{"compound": "HfNbN2", "space_group": "Cm", "system": "+1% biaxial strain in the (001) plane", "method": "r²SCAN", "a-axis lattice constant [angstrom]": 16.52, "b lattice parameter [angstrom]": 3.173, "c [angstrom]": 5.461, "ρ [g/cm^3]": 11.01, "mean nearest-neighbour (NN) spacing [angstrom]": 2.209, "shortest N–X distance (X in the first shell) [angstrom]": 2.180}
{"compound": "NaTiNi₂F₁₀", "space_group": "Fdd2", "method": "PBE+U", "a-axis lattice constant [angstrom]": 13.33, "b lattice parameter [angstrom]": 15.70, "c [angstrom]": 7.326}
{"compound": "BaSr3V2O8", "space_group": "Cm", "method": "PBE+U", "a-axis lattice constant [angstrom]": 12.46, "b lattice parameter [angstrom]": 12.79, "c [angstrom]": 5.587, "lattice parameter β (conventional cell) [°]": 116.6}
{"compound": "RuVO₄", "space_group": "P2₁/c", "system": "+2% (001) biaxial strain", "method": "PBEsol", "a-axis lattice constant [angstrom]": 4.880, "b lattice parameter [angstrom]": 4.864, "c [angstrom]": 4.694, "ρ [g/cm^3]": 6.438, "mean nearest-neighbour (NN) spacing [angstrom]": 1.939, "shortest Ru–X distance (X in the first shell) [angstrom]": 1.982}
{"compound": "Ti3Nb3Al2C4", "space_group": "P-3m1", "system": "-1% biaxial strain in the (0001) plane", "method": "r²SCAN", "a-axis lattice constant [angstrom]": 3.066, "c [angstrom]": 19.02, "ρ [g/cm^3]": 5.622, "mean nearest-neighbour (NN) spacing [angstrom]": 2.261, "shortest Al–X distance (X in the first shell) [angstrom]": 2.881, "longest Al bond length in the first coordination shell [angstrom]": 3.066}
{"compound": "CsBa₂PBr₂", "space_group": "P6̄m2", "method": "LDA", "a-axis lattice constant [angstrom]": 4.495, "c [angstrom]": 12.57, "ρ [g/cm^3]": 4.518, "mean nearest-neighbour (NN) spacing [angstrom]": 3.284}
{"compound": "GeSi3O8", "space_group": "Pmmm", "method": "PBEsol", "a-axis lattice constant [angstrom]": 2.734, "b lattice parameter [angstrom]": 6.004, "c [angstrom]": 6.033, "ρ [g/cm^3]": 4.778, "mean nearest-neighbour (NN) spacing [angstrom]": 1.787, "shortest O–X distance (X in the first shell) [angstrom]": 1.770}
{"compound": "TlGaSeTe", "space_group": "P6̄m2", "system": "-0.75% axial strain in the [11̄00] direction", "method": "PBE+D3(BJ)", "a-axis lattice constant [angstrom]": 4.076, "c [angstrom]": 16.48, "ρ [g/cm^3]": 6.702, "mean nearest-neighbour (NN) spacing [angstrom]": 2.685, "shortest Se–X distance (X in the first shell) [angstrom]": 2.565, "longest Se bond length in the first coordination shell [angstrom]": 2.575}
{"compound": "ScAlCO", "space_group": "R3m", "system": "at a pressure of 20 GPa", "method": "PBEsol", "a-axis lattice constant [angstrom]": 3.133, "c [angstrom]": 16.43, "ρ [g/cm^3]": 3.565, "mean nearest-neighbour (NN) spacing [angstrom]": 1.885, "avg. NN distance at the Sc site (4 neighbors) [angstrom]": 2.028}
{"compound": "NaLiO₈Cl₂", "space_group": "Amm2", "system": "+1.2% (100) biaxial strain", "method": "PBE", "a-axis lattice constant [angstrom]": 6.949, "b lattice parameter [angstrom]": 6.891, "c [angstrom]": 7.004, "ρ [g/cm^3]": 2.266, "mean nearest-neighbour (NN) spacing [angstrom]": 1.594, "shortest Li–X distance (X in the first shell) [angstrom]": 2.219}
{"compound": "PbFCl-type SmOCl", "lab value": "a = 3.982, c = 6.721 Å (powder X-ray diffraction)", "method": "PBEsol", "a-axis lattice constant [angstrom]": 3.918, "c [angstrom]": 6.708, "ρ [g/cm^3]": 6.510, "mean nearest-neighbour (NN) spacing [angstrom]": 2.540, "shortest Sm–X distance (X in the first shell) [angstrom]": 2.282, "longest Sm bond length in the first coordination shell [angstrom]": 2.282}
{"compound": "RbKCl2", "space_group": "P4/mmm", "lab value": "K0.5Rb0.5Cl (alloy, rock salt, Fm-3m): density 2.434 g/cm³ (300 K, X-ray density)", "method": "PBE", "a-axis lattice constant [angstrom]": 3.917, "c [angstrom]": 15.70, "ρ [g/cm^3]": 2.696, "mean nearest-neighbour (NN) spacing [angstrom]": 3.384, "shortest K–X distance (X in the first shell) [angstrom]": 3.358, "longest K bond length in the first coordination shell [angstrom]": 3.366}
{"compound": "Sr2HfTiO6", "space_group": "Amm2", "system": "-0.8% biaxial strain in the (010) plane", "method": "PBEsol", "a-axis lattice constant [angstrom]": 7.857, "b lattice parameter [angstrom]": 5.726, "c [angstrom]": 5.692, "ρ [g/cm^3]": 6.454, "mean nearest-neighbour (NN) spacing [angstrom]": 2.067, "shortest Sr–X distance (X in the first shell) [angstrom]": 2.634}
{"compound": "ordered Ga₀.₅Al₀.₅N", "space_group": "Pmn2₁", "method": "PBE", "a-axis lattice constant [angstrom]": 3.172, "b lattice parameter [angstrom]": 5.495, "c [angstrom]": 5.136, "ρ [g/cm^3]": 4.627, "mean nearest-neighbour (NN) spacing [angstrom]": 1.915}
{"compound": "Mo₄GaSe₄S₄", "space_group": "Cm", "system": "-1.5% axial strain in the [001] direction", "method": "PBEsol", "a-axis lattice constant [angstrom]": 11.93, "b lattice parameter [angstrom]": 7.042, "c [angstrom]": 6.824, "ρ [g/cm^3]": 6.255, "mean nearest-neighbour (NN) spacing [angstrom]": 2.363, "shortest Mo–X distance (X in the first shell) [angstrom]": 2.321}
{"compound": "ordered Ni₂Ge₀.₅Si₀.₅", "space_group": "Pmmn", "system": "+0.8% axial strain in the [010] direction", "method": "PBE", "a-axis lattice constant [angstrom]": 3.961, "b lattice parameter [angstrom]": 5.083, "c [angstrom]": 6.881, "ρ [g/cm^3]": 8.042, "mean nearest-neighbour (NN) spacing [angstrom]": 2.362, "shortest Ni–X distance (X in the first shell) [angstrom]": 2.261}
{"compound": "WMo3Te8", "space_group": "Pmm2", "system": "+0.8% biaxial strain in the (010) plane", "method": "rev-vdW-DF2", "a-axis lattice constant [angstrom]": 3.563, "b lattice parameter [angstrom]": 14.02, "c [angstrom]": 6.173, "ρ [g/cm^3]": 8.040, "mean nearest-neighbour (NN) spacing [angstrom]": 2.737, "shortest Mo–X distance (X in the first shell) [angstrom]": 2.737}
{"compound": "ZrNb₇N₈", "space_group": "C2/m", "system": "+2% (010) biaxial strain", "method": "PBE", "a-axis lattice constant [angstrom]": 21.17, "b lattice parameter [angstrom]": 3.066, "c [angstrom]": 5.572, "ρ [g/cm^3]": 7.886, "mean nearest-neighbour (NN) spacing [angstrom]": 2.209, "shortest N–X distance (X in the first shell) [angstrom]": 2.197}
{"compound": "BaCaZr₂O₆", "space_group": "Imm2", "method": "PBEsol", "a-axis lattice constant [angstrom]": 5.852, "b lattice parameter [angstrom]": 8.143, "c [angstrom]": 5.804, "ρ [g/cm^3]": 5.473, "mean nearest-neighbour (NN) spacing [angstrom]": 2.169, "shortest Zr–X distance (X in the first shell) [angstrom]": 2.070}
{"compound": "TiAs", "space_group": "P6₃/mmc", "lab value": "a = 3.64, c = 12.05 Å (B_i)", "method": "PBEsol", "a-axis lattice constant [angstrom]": 3.603, "c [angstrom]": 11.97, "ρ [g/cm^3]": 6.062, "mean nearest-neighbour (NN) spacing [angstrom]": 2.536, "shortest As–X distance (X in the first shell) [angstrom]": 2.509, "longest As bond length in the first coordination shell [angstrom]": 2.618}
{"compound": "TmFe2Sb2", "space_group": "P4/nmm", "method": "PBE", "a-axis lattice constant [angstrom]": 4.276, "c [angstrom]": 10.67}
{"compound": "BaB₆", "space_group": "Pm3̄m", "lab value": "a = 4.28 Å (CaB6 type, X-ray diffraction), density 4.36 g/cm³ (cubic, 289 K)", "method": "PBEsol", "a-axis lattice constant [angstrom]": 4.247, "ρ [g/cm^3]": 4.384, "mean nearest-neighbour (NN) spacing [angstrom]": 1.936, "shortest B–X distance (X in the first shell) [angstrom]": 1.738, "longest B bond length in the first coordination shell [angstrom]": 1.774}
{"compound": "CsLaSn₂O₆", "space_group": "I4̄2m", "method": "PBEsol", "a-axis lattice constant [angstrom]": 5.759, "c [angstrom]": 8.396, "ρ [g/cm^3]": 7.219, "mean nearest-neighbour (NN) spacing [angstrom]": 2.208}
{"compound": "Cu₂SiO₄", "space_group": "I4₁/amd", "method": "PBEsol", "a-axis lattice constant [angstrom]": 5.396, "c [angstrom]": 10.15, "ρ [g/cm^3]": 4.926, "mean nearest-neighbour (NN) spacing [angstrom]": 1.727, "shortest O–X distance (X in the first shell) [angstrom]": 1.648, "longest O bond length in the first coordination shell [angstrom]": 1.648}
{"compound": "Ba₃SrNb₂O₉", "space_group": "P6₃/mmc", "system": "-0.75% (0001) biaxial strain", "lab value": "unstrained Ba3SrNb2O9 (P63/mmc): a = 6.064, c = 15.38 Å (diffraction)", "method": "r²SCAN", "a-axis lattice constant [angstrom]": 5.976, "c [angstrom]": 16.00, "ρ [g/cm^3]": 5.564, "mean nearest-neighbour (NN) spacing [angstrom]": 2.155, "shortest Sr–X distance (X in the first shell) [angstrom]": 2.431, "longest Sr bond length in the first coordination shell [angstrom]": 2.431}
{"compound": "Ba₂Mn₂Sb₂O", "space_group": "P6₃/mmc", "system": "-1.5% axial strain in the [0001] direction", "lab value": "unstrained Ba2Mn2Sb2O (P63/mmc): a = 4.71, c = 20.04 Å (diffraction)", "method": "PBE", "a-axis lattice constant [angstrom]": 4.758, "c [angstrom]": 19.81, "ρ [g/cm^3]": 5.507, "mean nearest-neighbour (NN) spacing [angstrom]": 2.567, "shortest O–X distance (X in the first shell) [angstrom]": 2.001, "longest O bond length in the first coordination shell [angstrom]": 2.001}
{"compound": "Al₄P₂AsSb", "space_group": "Pmm2", "system": "at a pressure of 6 GPa", "method": "PBE", "a-axis lattice constant [angstrom]": 3.956, "b lattice parameter [angstrom]": 7.928, "c [angstrom]": 5.588, "ρ [g/cm^3]": 3.473, "mean nearest-neighbour (NN) spacing [angstrom]": 2.393, "shortest Al–X distance (X in the first shell) [angstrom]": 2.362}
{"compound": "Y₃ScCu₄", "space_group": "Im3̄m", "system": "-1% (111) biaxial strain", "method": "r²SCAN", "a-axis lattice constant [angstrom]": 6.793, "ρ [g/cm^3]": 5.995, "mean nearest-neighbour (NN) spacing [angstrom]": 2.930, "shortest Sc–X distance (X in the first shell) [angstrom]": 2.930, "longest Sc bond length in the first coordination shell [angstrom]": 2.978, "strain perpendicular to the (111) plane [%]": 0.831}
{"compound": "ordered In₀.₅Ga₀.₅P", "space_group": "P3m1", "method": "PBEsol", "a-axis lattice constant [angstrom]": 3.986, "c [angstrom]": 13.19, "ρ [g/cm^3]": 4.510, "mean nearest-neighbour (NN) spacing [angstrom]": 2.419}
{"compound": "CuInC₂O₆", "space_group": "R3̄", "system": "at a pressure of 4.5 GPa", "method": "PBEsol", "a-axis lattice constant [angstrom]": 4.756, "c [angstrom]": 15.16, "ρ [g/cm^3]": 5.008, "mean nearest-neighbour (NN) spacing [angstrom]": 1.467, "shortest C–X distance (X in the first shell) [angstrom]": 1.295, "longest C bond length in the first coordination shell [angstrom]": 1.295}
{"compound": "B3AlN2P2", "space_group": "P3m1", "method": "r²SCAN", "a-axis lattice constant [angstrom]": 3.033, "c [angstrom]": 10.19, "ρ [g/cm^3]": 3.053, "mean nearest-neighbour (NN) spacing [angstrom]": 1.738}
{"compound": "HfSSe", "space_group": "P3m1", "system": "-1.5% (0001) biaxial strain", "method": "r2SCAN+D3(BJ)", "a-axis lattice constant [angstrom]": 3.628, "c [angstrom]": 24.29, "ρ [g/cm^3]": 6.948, "mean nearest-neighbour (NN) spacing [angstrom]": 2.576, "shortest Se–X distance (X in the first shell) [angstrom]": 2.637, "longest Se bond length in the first coordination shell [angstrom]": 2.650}